DFT results

hexagonal Pb₃Ca₅ in P6₃/mcm, r2SCAN structure by LAK + Boltzmann transport with a constant mean free path (remark: the same calculation in r2SCAN missed its lab check; so anisotropic that a polycrystal's value can lie far from the mean) => apparent carrier density from the size of the mean Hall coefficient at 295 K 0.556 ×10²² cm⁻³, Hall mobility at 295 K per nm of mean free path 3.29 cm²/(V s)
amorphous indium-zinc oxide (1:5 In:Zn), O atom (bonded to 1 In and 3 Zn; 2.71 Å from the defect) at interstitial H (charge -1; as H on metal; nearest metals Zn at 1.7 Å, Zn at 1.9 Å, In at 2.5 Å, Zn at 2.6 Å and Zn at 2.7 Å) by r2SCAN (remark: such values missed their lab check; a learned potential made the glass; usually not the lowest form at this charge) => quadrupole coupling C_Q of ¹⁷O -2.19 MHz, field-gradient asymmetry η 0.41
O-site vacancy in a low-density amorphous InGaZnO₄ model (4.75 g/cm³) by HSE06 (remark: a learned potential made the glass; not checked against measurements) => standard deviation over sites of the lowest single-hop barrier (charge +2, the vacancy moves) 0.35 eV
As in place of N at the 180° domain wall on (10-10) in wurtzite AlN, the zigzag inversion boundary IDB*, charge 0, one defect per 93 Å² of wall by LDA on r²SCAN+rVV10 geometries (remark: not checked against measurements) => binding energy to the wall (positive if they attract) 0.034 eV, size of its energy difference between the two domains 0.000 eV
the aqueous cleavage of the Si-N bond of Si(NH2)2F-NHSiH3 (a cluster model of silicon nitride) by acid hydrolysis with H3O⁺, 4 further explicit waters, etchant at 1 mol/L, associative path by LC-ωPBE-D3(BJ)/SMD//B3LYP-D4 (remark: this method missed its lab check; the change with temperature is unreliable; probably overstates the barrier, as another protonated group would leave first; ωB97M-V's Si-N barriers are far below those from measured etch rates) => log10 of the Eyring rate per bond in s⁻¹ (80 °C, 1 mol/L of etchant) 7.4, log10 of the Eyring rate per bond in s⁻¹ (160 °C, 1 mol/L of etchant) 8.1
stepped Si(001)-(2×1) with nonrebonded SB steps, H-terminated except at the reaction site, reaction Br* + H* → HBr(g) (recombinative desorption) at two neighbouring atoms of a step's edge (Ge-Br and Ge-H), 4.73 nm² cell by r²SCAN+rVV10 (remark: this method missed its lab check on barriers; a spin crossing wasn't calculated; a state with two lone dangling bonds may have a lower, spin-polarized form; the saddle may be that of another motion) => activation barrier 2.42 eV, reverse barrier (from the adsorbed products) 0.03 eV
cation–anion co-doped tetragonal HfO₂ (P42/nmc) with Al on 6.25% of cation sites and F on 3.12% of anion sites, stress-free, one quasi-random Hf30Al2O62F2 cell by PBEsol (remark: the same calculation in r2SCAN+rVV10 missed its lab check; the cell is held, and may deform if free; functionals disagree widely) => mean static permittivity (at fixed strain) 75.6, lowest principal static permittivity (at fixed strain) 19.6, middle principal static permittivity (at fixed strain) 80.4, highest principal static permittivity (at fixed strain) 126.8
electron attachment to an isolated HNiPr₂ molecule with dissociation into neutral CH₃CHNHCH(CH₃)₂ and the CH₃⁻ anion, parent molecule: diisopropylamine by B2GP-PLYP-D3(BJ)//ωB97X-D3(BJ) (remark: not checked against measurements) => thermochemical threshold energy at 0 K 3.35 eV
the reaction cyclo[C(CHCH)CH(O)CHCHCHCH]* → cyclo[C(CHC)CH(O)CHCHCHCH]* + H* on Ru(10-15) by rev-vdW-DF2 (remark: not checked against measurements) => reaction energy (each species adsorbed separately) -0.80 eV
cubic yttrium sesquioxide in Ia3̄, substitutional N on the O site, charge 0, spin 1/2, about C1 symmetry, nucleus: O with 4 Y at 2.26 to 2.32 Å, 2.94 Å from the atom with the most spin by r²SCAN on HSE06 geometries => quadrupole coupling eQVzz/h of ¹⁷O -0.96 MHz, net spin on the atom (in its Voronoi cell) 0.023 electrons
Cr on free-standing divacancy graphene by RPBE on r²SCAN+rVV10 geometries (remark: not checked against measurements; leaving the opening costs more) => barrier to pass through the sheet from where it lands 0.62 eV
titanium tin carbide MAX phase by r2SCAN => lattice constant a 3.1647 Å, lattice constant c 13.7292 Å; vs experiment: a = 3.164, c = 13.69 Å (211 MAX phase, hexagonal, powder, 300 K, synchrotron XRD)
rhombohedral lead zirconate titanate 50/50 (Pb₂ZrTiO₆) in R3m, substitutional La on the Pb site, on the 3a site with 9 O neighbours at a mean 2.77 Å, with the pure elements as reservoirs by HSE06 (remark: a lower state may be missing; a hybrid suits this metal reservoir poorly; not checked against measurements) => formation energy with Fermi level in mid gap -6.20 eV, most stable charge with Fermi level in mid gap 1 e, formation energy with Fermi level at valence band top (charge +1) -8.17 eV, formation energy with Fermi level at valence band top (charge 0) -4.89 eV
diamond-cubic germanium in Fd3̄m, H interstitial defect adjacent to the vacancy, net spin 1 μB at charge -2 and 0 μB at charge -3 by HISS => mass-weighted displacement ΔQ between the charge states (-2/-3) 2.72 amu^½ Å, largest displacement of an atom between the charge states (-2/-3) 0.20 Å
gas-phase dissociative ionization e⁻ + BHMe → BH⁺ + CH3 + 2 e⁻ by CCSD(T)//ωB97X-D3(BJ) (remark: not checked against measurements) => thermochemical threshold energy at 0 K 13.21 eV
loss of Cl⁻ from gaseous AlCl₂(NC₄H₈)⁻ to give AlCl(NC₄H₈), ligand: pyrrolidino by ωB97M-V//ωB97X-D3(BJ) (remark: not checked against measurements) => dissociation energy at 0 K 2.22 eV
amorphous Al₂O₃ with 7.2 OH per 100 Å² of surface, MoO2Cl2 adsorbed on a full inhibitor layer of pyrrole (bound by pyrrole + OH* → C4H4N* + H2O; 2.7 per nm²), less one molecule per cell,, 1.11 nm² cell by transition-state theory on optB88-vdW//r²SCAN+rVV10 (remark: not checked against measurements; one patch of a glass that a learned potential made; the slab has a lower form; with estimated vibrations) => Arrhenius activation energy of molecular desorption (400 °C) 1.09 eV, log10 of the rate constant of molecular desorption in s⁻¹ (250 °C) 6.8, log10 of the rate constant of molecular desorption in s⁻¹ (400 °C) 9.2, log10 of the rate constant of molecular desorption in s⁻¹ (550 °C) 10.6
transition state of the gas-phase ligand exchange Ru(EtCp)(dmpd) + Al(CH3)3 → Ru(EtCp)(CH3) + Al(dmpd)(CH3)2, singlet path, step 1 of 2; dmpd: 2,4-dimethylpentadienyl by ωB97X-D3(BJ) => magnitude of the imaginary frequency 84 cm-1, total Hirshfeld charge on the first reactant's atoms 0.32 e
SiBr₃N(CH₃)₂* dissociation into SiBr₂N(CH₃)₂* and Br* on the Si-terminated C49-TiSi₂(021) surface (a < c < b) by rev-vdW-DF2 (remark: this method missed its lab check) => activation barrier from the adsorbed reactant 0.31 eV, energy of the transition state relative to the gas-phase reactant -0.44 eV
beta-Si3N4 in P63/m, P on N's site, 6h N site, neutral, P relaxed off the site, 1e20 defects/cm³, 300 K, relaxation-time approximation by r²SCAN + T-matrix and Boltzmann transport (remark: this method missed its lab check; may not be converged in the phonon mesh; this method makes the pure crystal's conductivity far too high) => phonon frequency (below which 50% of the heat is carried) 3.2 THz, phonon mean free path (below which 50% of the heat is carried) 370 nm
Mo(110) slab with a p(2×1) array of O adatoms in threefold-coordinated hollows (½ monolayer), C atom (in C11H13Hf; bonded to H, 2 C and Hf; one of 10 alike) of reacted HfCp2Me2 (split into C11H13Hf (on O) and CH3 (on Mo)), coverage 0.89 per nm² by PBEsol ΔSCF on r²SCAN+rVV10 geometries (remark: its lab check passed, but had no case like this; other products may be lower) => core-level C 1s binding energy (from the Fermi level, calibrated to one measured line) 284.62 eV
amorphous indium-zinc oxide (1:2 In:Zn), O atom (bonded to 4 Zn; 2.65 Å from the defect) at an O vacancy holding one H (charge -1; as H on metal; the missing O was bonded to 1 In and 3 Zn; nearest metals In at 1.9 Å, Zn at 1.9 Å, Zn at 2.3 Å, Zn at 2.4 Å and Zn at 3.6 Å) by r2SCAN (remark: such values missed their lab check; a learned potential made the glass; it may ionize in a larger cell; metals trap two of the electrons, and in HSE06 such forms are almost never as stable as charge +1) => quadrupole coupling C_Q of ¹⁷O -2.42 MHz, field-gradient asymmetry η 0.84
gas-phase electron-impact dissociative ionization As(SiH₃)₃ + e⁻ → SiH₃⁺ + As(SiH₃)₂ + 2e⁻ by B2GP-PLYP-D3(BJ)//ωB97X-D3(BJ) (remark: not checked against measurements) => thermochemical threshold energy at 0 K 10.90 eV
free-standing (110) film of 5 cation layers cut from zinc blende (F-43m) AlN, indexed on a 4.4 × 4.4 × 4.4 Å cell, bare by LDA on r²SCAN+rVV10 geometries (remark: not checked against measurements) => surface energy (mean of both faces) 2.60 J/m2, energy relative to the bulk wurtzite (P63mc) phase 919.2 meV per cation, energy of the crystal that it was cut from relative to the bulk wurtzite (P63mc) phase 45.3 meV per cation, magnitude of the difference between its faces' vacuum levels 0.00 eV